formula & space group & system & theory & remark & result & experiment \\
\hline
orthorhombic ordered Ba0.5Sr0.5Zn2 & Imm2, no. 44 & - & GGA-PBEsol & - & bulk elastic modulus 37 GPa & - \\
trigonal AlS6WY & P312, no. 149 & - & GGA-PBEsol & - & second-order elastic constant C44 25.89 GPa; VRH Poisson's ratio 0.368; polycrystalline P-wave velocity 4.817 km s⁻¹; speed of sound (shear waves, polycrystal) 2.202 km s⁻¹; elastic-constant Debye temperature TD 268.6 K & - \\
tetragonal CLa2RhZn & P4/mmm, no. 123 & - & r2SCAN+D3(BJ)+SOC & - & near-Fermi-level density of states (DOS, window half-width ≈ 0.2 eV) 0.616 states/eV per atom & - \\
tetragonal indium bismuthide (InBi) & P4/nmm, no. 129 & +0.8% biaxial strain in the (001) plane & GGA-PBEsol & - & lowest q = 0 optical phonon frequency ν_opt (minus sign if imaginary) 38.92 cm^-1 & - \\
Mg2LaZn2 & I4/mmm & -3% biaxial strain in the (110) plane & r2SCAN+SOC & - & volume per atom 22.1 Å^3/atom & - \\
tetragonal ordered Cd0.25Zn0.75Se & P-4m2, no. 115 & - & LDA & - & calculated energy band gap 0.94 eV & Cd0.25Zn0.75Se (alloy, F-43m): band gap = 2.46 eV (film, 15 K, photoluminescence) \\
tetragonal AgAl2CuS4 & I-42m, no. 121 & - & GGA-PBEsol & doubtful & mean clamped-ion dielectric constant 6.569; n∞ (orientational average) 2.563 & - \\
cubic Se4W2Zn & Fd-3m, no. 227 & - & GGA-PBEsol & - & lowest q = 0 optical phonon frequency ν_opt (minus sign if imaginary) -256.4 cm^-1 & - \\
MgSc2In & Pmmm & - & MS2 & - & formation enthalpy -0.31 eV/atom & - \\
δ-Sb2Te & - & +1.5% biaxial strain in the (10-10) plane, other dimensions held & r2SCAN+D3(BJ) & - & mean nearest-neighbor separation 2.983 Å; smallest first-neighbour distance of antimony 2.915 Å; longest Sb bond length in the first coordination shell 3.185 Å & - \\
orthorhombic CuIrMoW & Pmmm, no. 47 & - & GGA-PBEsol & - & formation enthalpy 0.06 eV/atom & - \\
tetragonal AgBr4In & I-4, no. 82 & at 3 GPa & r²SCAN & - & lowest q = 0 optical phonon frequency ν_opt (minus sign if imaginary) 35.90 cm^-1 & - \\